DFT results

Task: estimate the MACE-MPA-0 (machine-learned potential) result for ordered Mg₀.₄Hg₀.₆O [I4/mmm, No. 139].
Answer: volume 13.5 Å³ per atom

Q: What does r2SCAN+rVV10 give for CdNbIr₂ [P4/mmm, No. 123]?
A: The volume is 16.2 Å³ per atom.

Q: What does DFT (r2SCAN) give for LaAu2Sn2 [I4/mmm]?
A: The volume is 24.6 Å³ per atom.

Q: What does DFT-PBEsol give for Sc₃GaO [Pm3̄m, No. 221]?
A: The volume is 15.9 Å³ per atom.

Q: What does B3PW91 give for Ca₂PtH₄ [I4/mmm, No. 139]?
A: The volume is 12.4 Å³ per atom.

When SiC (R3m) is measured, the volume is 10.36 Å³/atom (diffraction).
Q: What does GFN1-xTB (tight binding) give for SiC (carborundum) [Pnnm, No. 58]?
A: The volume is 11.6 Å³ per atom.

Task: estimate the r2SCAN+D3(BJ) result for Hf₂Ti₂CN [Pm, No. 6].
Answer: volume 14.1 Å³ per atom

In the lab, unstrained GeO2 (P42/mnm) shows a volume of 9.22 Å³/atom (diffraction).
Q: What does DFT-PBEsol give for tetragonal germanium(IV) oxide (+1% uniaxial deformation along [110])?
A: The volume is 9.5 Å³ per atom.